Simulation summary

FeB-type MnB (Pnma) (-0.75% uniaxial strain along [010]) was studied in PBEsol, where its lattice parameter a equals 5.376 Å, its b-axis lattice constant equals 2.940 Å, its cell parameter along the c axis equals 4.076 Å, its density equals 6.779 g/cm^3, its average nearest-neighbor distance equals 1.963 Å and its d$_{min}$(B–first shell) equals 1.791 Å. Experimentally, MnB (Pnma) has a = 5.563, b = 2.977, c = 4.147 Å (300 K, diffraction, on the paper's own axes). Experimentally, unstrained MnB (orthorhombic, Pnma) has a density of 6.36 g/cm³ (theoretical density).

Within r2SCAN, Zn$_3$Cd$_2$Mg$_3$O$_8$ (Cm) is found to have a lattice parameter a of 22.39 Å, a b-axis lattice constant of 3.323 Å, a cell parameter along the c axis of 5.744 Å, a density of 5.001 g/cm^3, an average nearest-neighbor distance of 1.991 Å and a conventional unit cell angle β of 104.8 °.

Within r2SCAN, ZrHf$_5$Sc$_2$N$_8$ (I4/mmm) (under 2 GPa pressure) is found to have a lattice parameter a of 6.372 Å, a cell parameter along the c axis of 9.009 Å, a density of 10.77 g/cm^3, an average nearest-neighbor distance of 2.239 Å, a d$_{min}$(Sc–first shell) of 2.252 Å and a longest Sc bond length in the first coordination shell of 2.253 Å.

Li$_4$RbCsAs$_2$ (Pmm2) was studied in PBEsol, where its lattice parameter a equals 4.458 Å, its b-axis lattice constant equals 6.917 Å, its cell parameter along the c axis equals 6.575 Å, its density equals 3.243 g/cm^3 and its average nearest-neighbor distance equals 2.818 Å.